Computed values

formula	space group	case	theory	remark	result	experiment
tetragonal calcium silver germanide CaAg2Ge2	#139	-1% [110] uniaxial strain	DFT (r2SCAN)	-	lattice constant a 4.302 Å; lattice constant c 10.97 Å; density 6.564 g/cm³; mean distance to the nearest neighbour 2.666 Å; shortest distance from Ge to its first shell of neighbours 2.393 Å; longest distance from Ge to its first shell of neighbours 2.648 Å	unstrained CaAg2Ge2 (ThCr2Si2 type, I4/mmm): a = 4.33, c = 10.93 Å
trigonal strontium lanthanum platinum phosphide SrLaPt2P2	#164	-	DFT (r2SCAN)	-	resistivity at 300 K 21.3 μΩ cm	-
monoclinic calcium niobium oxide Ca3NbO4	#13	cell parameters taken from Ca3VO4	SevenNet-l3i5 (machine-learned potential)	without LO-TO splitting	highest zone-center phonon frequency 500 cm⁻¹	-
monoclinic La2AlSbTe6	#8	-	DFT (LDA)	-	formation energy -0.79 eV per atom	-
orthorhombic ordered LaNiAs0.5P0.5	#38	-	vdW-DF2	-	density of states within about 0.4 eV of the Fermi level 0.520 states/eV per atom	-
monoclinic ordered Ba0.25Ca0.75AgSn	#5	-	DFT (r2SCAN)	-	density of states within about 0.4 eV of the Fermi level 0.285 states/eV per atom; highest zone-centre vibration of the computed cell 170.3 cm⁻¹; energy of mixing from BaAgSn and CaAgSn in the Imm2 structure 18.58 meV/atom	-
WMn2	Fd-3m	-	SevenNet-l3i5 (machine-learned potential)	-	formation energy -0.02 eV per atom	-
trigonal Cs3FI2	#164	-	DFT (PBEsol)	-	mean electron effective mass 0.37 electron masses	-
trigonal ordered Sn0.5Ge0.5	#156	-	hybrid DFT (HSE06)	-	volume 29.0 Å³ per atom	-
chalcopyrite CuInS2	-	-	DFT (LDA)	-	formation energy -0.60 eV per atom	formation enthalpy = -222 kJ/mol (give or take 0.034, from 902 to 1,110 K, by Knudsen-cell mass spectrometry)
orthorhombic BaSeBr	#71	-	hybrid DFT (HSE06)	-	calculated smallest direct gap 2.818 eV	-
tetragonal Ba3Tl2O5Se	#123	-	SevenNet-0 (machine-learned potential)	-	formation energy -1.67 eV per atom	-
tetragonal AgGaGeSe4	#82	-	hybrid DFT (HSE06)	-	calculated smallest direct gap 2.250 eV; hole mass (harmonic mean over directions) 1.117 m_e; shear modulus (Hill average) 18.70 GPa; Young's modulus (Hill average) 47.03 GPa; elastic constant C11 48.12 GPa; elastic constant C12 17.89 GPa	Ag0.5Ga0.5Ge0.5Se2 (alloy, I-42d): band gap = 1.85 eV (optical absorption)
rhombohedral vanadium chromium oxide VCrO2	#166	cell parameters taken from VMoO2	AM05	-	density of states within about 0.2 eV of the Fermi level 0.729 states/eV per atom; mean Fermi velocity 2.742 10⁵ m/s; spin polarisation near the Fermi level 19.76 %; largest spin moment on one atom 2.735 μB	-
tetragonal LiCu2SbS4	#121	-	DFT (PBEsol)	-	bulk modulus 59 GPa	-
tetragonal Ti-Co-Cu compound Ti4CoCu3	#99	-	DFT (r2SCAN)	-	density of states within about 0.2 eV of the Fermi level 0.758 states/eV per atom	-
Co3N	P6322	-2.25% biaxial strain in the (11-20) plane	DFT (PBEsol)	-	density of states within about 0.2 eV of the Fermi level 1.200 states/eV per atom; spin polarisation near the Fermi level -39.25 %; largest spin moment on one atom 0.805 μB; energy relative to the unstrained cell 11.70 meV/atom; mean in-plane stress, positive in tension -9.256 GPa	-
triclinic MgCd3Hg2Se2Te4	#1	-	hybrid DFT (HSE06)	-	density 6.043 g/cm³; mean distance to the nearest neighbour 2.711 Å; lattice constant a 7.829 Å; lattice constant b 7.830 Å; lattice constant c 7.838 Å; mean distance from Cd to its 4 nearest neighbours 2.781 Å	-
Sc6TeO12	R-3	-	HSE03	-	calculated band gap 5.15 eV	-
rhombohedral rubidium silver fluoride RbAgF2	#166	-	DFT (PBEsol)	-	volume 24.7 Å³ per atom	-
ZrVN	P3m1	-	MACE-MPA-0 (machine-learned potential)	-	shear modulus (Hill average) 32.71 GPa; Young's modulus (Hill average) 91.03 GPa; elastic constant C11 216.3 GPa; elastic constant C12 92.39 GPa; elastic constant C13 99.94 GPa; elastic constant C33 244.4 GPa	-
orthorhombic zirconium niobium carbide ZrNb2C2	#71	-	MACE-MPA-0 (machine-learned potential)	-	volume 14.2 Å³ per atom	-
Zr3Nb2TiN6	P3m1	-	DFT (PBEsol)	-	formation energy -1.64 eV per atom	-
hexagonal barium rhodium boride BaRh3B2	#191	under biaxial strain of +1% in the (0001) plane	SevenNet-0 (machine-learned potential)	-	volume 14.7 Å³ per atom	-